DFT results

CrAs₂ (chromium diarsenide) [C2/m, no. 12]
functional: PBEsol
ΔH_f: -0.19 eV per atom

Ni₃Te₂ [Cmcm, no. 63]
functional: PBEsol
calculated VBM–CBM gap: 0.00 eV

Y6WS12 [R-3]
functional: PBEsol
calculated VBM–CBM gap: 0.54 eV

CaCu₄As₂ [P4₂/mnm, no. 136]
functional: HSE06
D(E) averaged from about 0.4 eV below to about 0.4 eV above E_F: 0.120 states/eV per atom

SnTaPt2Se8 [P2/m]
functional: rVV10
frequency of the lowest Γ-point optical mode (negative values denote imaginary frequencies): -60.71 cm⁻¹

In₂MoWN₆ [R3, no. 146]
functional: PBEsol
calculated smallest direct gap: 1.745 eV

Mo₂CrRuN₄ [P-3m1, no. 164]
functional: HSE06
remark: doubtful: the cell is unstable against strain in DFT
K_0: 339 GPa

ZrCo₅NiGe₆ [Cmm2, no. 35]
functional: MACE-MPA-0 (machine-learned potential)
remark: without LO-TO splitting
highest-frequency Γ mode without LO–TO splitting: 318 cm⁻¹

TiMoNiAl₅ [P2, no. 3]
functional: PET-OMat-S (machine-learned potential)
K_0: 129 GPa

Ru₅Co [Pmmm, no. 47]
functional: PBEsol
ΔH_f: 0.14 eV per atom

SrPbHgO₂Cl₂ [Cm, no. 8], with the lattice vectors of BaPbHgO₂Cl₂
functional: r2SCAN
calculated smallest direct gap: 3.403 eV

ZrMn₆GaPb₅ [P-6m2, no. 187]
functional: SevenNet-l3i5 (machine-learned potential)
remark: not the ground state
volume per atom: 19.0 Å³/atom

TiCuAl [Imma, no. 74]
functional: MACE-MPA-0 (machine-learned potential)
volume per atom: 14.7 Å³/atom

Ga2TeSe [P63mc], +1.6% biaxial strain in the (0001) plane
functional: rev-vdW-DF2
calculated VBM–CBM gap: 0.25 eV
experiment: GaTe0.5Se0.5 (alloy, monoclinic, C2/m): band gap = 1.8 eV (nanostructure, photoluminescence)

Fe₆IrSi [R-3m, no. 166], with the lattice vectors of Fe₆IrGa
functional: HSE12
D(E) averaged from about 0.2 eV below to about 0.2 eV above E_F: 0.171 states/eV per atom
spin polarisation in the vicinity of the Fermi level: 30.21 %
highest spin moment of any atom: 3.429 μ_B

SrCa₆ [R-3, no. 148]
functional: HSE06
ΔH_f: 0.03 eV per atom